DFT results

* GdFeO3 (Pnma): r2SCAN+U theoretical energy band gap 2.7 eV; vs experiment: band gap = 2.18 eV (powder, UV-vis diffuse reflectance)
* Tl2PtSe2 (Cmmm): r2SCAN+rVV10 formation energy per atom -0.4 eV atom⁻¹
* Cd3SbI3 (Amm2): r2SCAN+rVV10 formation energy per atom -0.4 eV atom⁻¹
* LaRhSi (P4/nmm): DFT (PBE) magnetic moment per atom 0.0 Bohr magnetons per atom
* Bi2Cd3O6 (P-1): HSE06 hybrid DFT theoretical energy band gap 2.5 eV
* KBi2O3Cl (P6mm): r2SCAN+rVV10 density 4.92 g/cm^3, ΔE vs. competing phases 145 meV per atom, cohesive energy E_c 3.71 eV atom⁻¹
* ZrBrCl (P21/m): a learned potential, on a structure that the potential relaxed and DFT didn't V_MLIP (MLIP-relaxed geometry, not DFT-relaxed) 23.44 A^3/atom, MLIP formation energy (MLIP-relaxed structure, no DFT relaxation) -1.672 eV atom⁻¹, ΔE_MLIP vs. competing phases (MLIP-relaxed, not DFT-relaxed) 42 meV per atom
* LuTaGe (I4/mmm): r2SCAN meta-GGA formation energy per atom -0.6 eV atom⁻¹
* CsMg3CdBi3 (Pmm2): r2SCAN+rVV10 density 5.93 g/cm^3, cohesive energy E_c 2.32 eV atom⁻¹
* TiO2 (C2/m): r2SCAN meta-GGA volume 13 A^3/atom; vs experiment: TiO2 (P42/mnm): volume = 10.41 Å³/atom (diffraction)
* CsBeVO4 (P-3m1): r2SCAN+rVV10 K_0 50 GPa
* SmRu2SiC (Cmcm): DFT (PBE) density 8.42 g/cm^3, ΔE vs. competing phases -79 meV per atom, total density of states (TDOS) at E_F 0.50 per eV per atom
* Pb(OH)Cl (Pnma): r2SCANh formation energy per atom -1.3 eV atom⁻¹; vs experiment: formation enthalpy = -110.1 kcal/mol, or -1.194 eV/atom (laurionite)
* Li2MnTe2 (Ibam): r2SCAN+rVV10 volume 24 A^3/atom
* Fe4Cu2Be9Si3 (C2): r2SCAN meta-GGA formation energy per atom -0.1 eV atom⁻¹
* TcMn6Ir6 (Immm): r2SCAN meta-GGA theoretical energy band gap 0.0 eV
* La2IrAu (Pmc21): r2SCAN meta-GGA energy cost of separating out lanthanum as the elemental solid 1.06 eV per La atom
* half-Heusler LiInSn: r2SCAN meta-GGA K_0 40 GPa
* LaNi2O4 (I4_1/a): DFT (PBE) magnetic moment per atom 0.1 Bohr magnetons per atom
* RbCo(CN)2 (Amm2): r2SCAN meta-GGA formation energy per atom -0.2 eV atom⁻¹
* KSrCl3 (Pnma): r2SCAN meta-GGA density 2.44 g/cm^3, ΔE vs. competing phases 24 meV per atom, cohesive energy E_c 3.90 eV atom⁻¹
* Sr4ZnRe2O12 (R-3m): r2SCAN meta-GGA density 6.83 g/cm^3, cohesive energy E_c 5.54 eV atom⁻¹
* KMn2Cl6 (I-42m): r2SCAN+U+rVV10 density 2.69 g/cm^3, ΔE vs. competing phases 68 meV per atom, total density of states (TDOS) at E_F 0.16 per eV per atom
* Na3CuC4 (R-3m): r2SCAN meta-GGA volume 18 A^3/atom